{"formula": "ScZnAlO4", "sg": "R3m", "case": "-3% biaxial strain in the (0001) plane, other dimensions held", "xc": "MACE-MPA-0 (machine-learned potential)", "remark": "without LO-TO splitting", "highest optical phonon frequency at Γ [cm-1]": 700}
{"formula": "barium palladium mercury oxide Ba2Pd7Hg3O14", "sg": "C2/m, #12", "case": "+1.2% uniaxial strain along [001]", "xc": "r2SCAN+D3(BJ)", "DOS within ~0.4 eV of E_F [states/eV per atom]": 0.156}
{"formula": "ordered Zr0.5Ti0.5Si", "sg": "Pmc21, #26", "case": "+2% uniaxial strain along [100]", "xc": "r2SCAN", "DOS within ~0.2 eV of E_F [states/eV per atom]": 0.242}
{"formula": "Ba2FN", "sg": "P-3m1, #164", "xc": "r2SCAN+rVV10", "calculated minimum direct band gap [eV]": 1.844}
{"formula": "CO2Si2", "sg": "I-4m2, #119", "xc": "MACE-MPA-0+D3(BJ) (machine-learned potential)", "remark": "doubtful: it relaxed to a cell whose proportions differ from the given one's by over 8%", "compression modulus [GPa]": 78}
{"formula": "Ga2In4P3Sb3", "sg": "P3m1, #156", "xc": "PBE", "formation enthalpy [eV per atom]": -0.11}
{"formula": "lithium yttrium silicide LiY2Si2", "sg": "P4/mbm, #127", "xc": "r2SCAN", "formation enthalpy [eV per atom]": -0.72}
{"formula": "titanium magnesium zinc sulfide Ti4MgZnS8", "sg": "F-43m, #216", "xc": "WC", "remark": "doubtful", "magnetic moment per atom [μB per atom]": 0.05}
{"formula": "sodium gold bromide NaAuBr3", "sg": "C2/m, #12", "case": "+3.38% shear strain between [001] and [010]", "xc": "optB88-vdW", "calculated electronic band gap [eV]": 0.33}
{"formula": "rutile O2V", "sg": "P42/mnm, #136", "xc": "r2SCAN", "remark": "doubtful", "DOS within ~0.2 eV of E_F [states/eV per atom]": 0.814}
{"formula": "orthorhombic PdS2", "measured": "volume = 18.99 Å³/atom (diffraction)", "xc": "rVV10", "average volume per atom [Å3/atom]": 19.8}
{"formula": "h-BN", "sg": "P63/mmc", "case": "+1% uniaxial strain along [11-20]", "measured": "BN (hexagonal (layered), P63/mmc): smallest direct gap = 6.42 eV (film, 300 K, photocurrent excitation spectroscopy)", "xc": "HSE06@PBE", "calculated minimum direct band gap [eV]": 4.824}